Calculated properties

* InAlSeS2 (P61): r²SCAN+rVV10 magnetic moment 0.00 Bohr magnetons per atom
* Sr2CoSi2O7 (#113): r²SCAN+U magnetic moment 0.00 Bohr magnetons per atom [experimental value: saturation moment per atom 0.2917 μB (single crystal, in a saturating field, 2 K, high-field magnetization up to 32 T)]
* CdClF (#129): r²SCAN+D4 magnetic moment 0.00 Bohr magnetons per atom
* CaAg2O4 (#88): DFT-r2SCAN magnetic moment 0.00 Bohr magnetons per atom
* Y2Mo3O12 (#32): DFT-HSE06 magnetic moment 0.00 Bohr magnetons per atom
* SrRh3Si2 (#74): DFT-r2SCAN magnetic moment 0.00 Bohr magnetons per atom
* Sc2S (Pnma): DFT-r2SCAN (remark: the magnetic order is undecided) magnetic moment 0.14 Bohr magnetons per atom
* Nb2MoOs (#225): DFT-r2SCAN magnetic moment 0.00 Bohr magnetons per atom
* La2O2(SO4) (C2/c): r²SCANh magnetic moment 0.00 Bohr magnetons per atom
* hexagonal ZnTe (#186): r²SCAN+rVV10 magnetic moment 0.00 Bohr magnetons per atom
* ordered In0.25Ga0.75N (#31): DFT-HSE06 magnetic moment 0.00 Bohr magnetons per atom
* Li2Sr2Nb3O10 (#139): r²SCAN+rVV10 magnetic moment 0.00 Bohr magnetons per atom
* Ti4C3 (#12): DFT-r2SCAN magnetic moment 0.00 Bohr magnetons per atom
* PtAs (#164): DFT-r2SCAN magnetic moment 0.00 Bohr magnetons per atom
* Ta2O3(TeO3)2 (#14): r²SCAN+rVV10 magnetic moment 0.00 Bohr magnetons per atom
* LaMo5O8 (#14): DFT-r2SCAN (remark: the magnetic order is undecided) magnetic moment 0.00 Bohr magnetons per atom
* Sc3ZnTl2 (P4/mmm): DFT-r2SCAN (remark: the magnetic order is undecided) magnetic moment 0.11 Bohr magnetons per atom
* NaAlSnSe4 (#82): DFT-HSE06 magnetic moment 0.00 Bohr magnetons per atom
* Cu2MoSe4 (#121): r²SCAN+rVV10 magnetic moment 0.00 Bohr magnetons per atom
* Ti2Ta3Mo4 (I4/mmm): DFT-r2SCAN (remark: the magnetic order is undecided) magnetic moment 0.09 Bohr magnetons per atom
* Na2Se2 (P63/mmc): r²SCAN+rVV10 magnetic moment 0.00 Bohr magnetons per atom
* Zr2Se2S (Fddd): r²SCAN+rVV10 magnetic moment 0.00 Bohr magnetons per atom
* NpRh4Zn3 (P4/mmm): DFT-r2SCAN magnetic moment 0.34 Bohr magnetons per atom
* hexagonal InGaO3: DFT-HSE06 magnetic moment 0.00 Bohr magnetons per atom
* Hg2Zn2TeSe3 (C2): r²SCAN+rVV10 magnetic moment 0.00 Bohr magnetons per atom
* Sc3Sb2As (#71): DFT-r2SCAN magnetic moment 0.00 Bohr magnetons per atom
* Mg4In2N (#141): r²SCAN+rVV10 magnetic moment 0.00 Bohr magnetons per atom
* Cu2CdGeSe3S (Cm): DFT-HSE06 magnetic moment 0.00 Bohr magnetons per atom
* ordered Mg0.8Zn0.2Se (#36): DFT-HSE06 magnetic moment 0.00 Bohr magnetons per atom
* V3GaC (#63): DFT-r2SCAN magnetic moment 0.00 Bohr magnetons per atom
* KSrNb2O6 (P4/mmm): r²SCAN+rVV10 magnetic moment 0.00 Bohr magnetons per atom
* parkerite (Ni3Bi2S2): r²SCAN+rVV10 magnetic moment 0.00 Bohr magnetons per atom